Computed values

Crystal; Symmetry; Functional; Remark; Heat of formation [eV per atom]; measured
Nb12Al2GaSn; Fm-3; PET-MAD-S 1.6 (machine-learned potential); -; -0.23; -
FeCoSi4; R-3m; DFT-PBEsol; -; -0.46; -
Ti2CN; R-3m; DFT-PBEsol; -; -1.47; -
TiTaSi4; P21/m; PET-MAD-S 1.6 (machine-learned potential); -; -0.45; -
SnSi2; Imm2; DFT-PBEsol; -; 0.11; -
MnAs; Pnma; rev-vdW-DF2; doubtful: it includes the strain energy of another functional's geometry; -0.27; MnAs (P63/mmc): formation enthalpy -56.9 kJ/mol
zircon-type YAsO4; -; DFT-PBE; doubtful: it includes the strain energy of another functional's geometry; -2.34; -
brownmillerite Sr2In2O5; Ima2; DFT (LDA); doubtful: it includes the strain energy of another functional's geometry; -2.39; -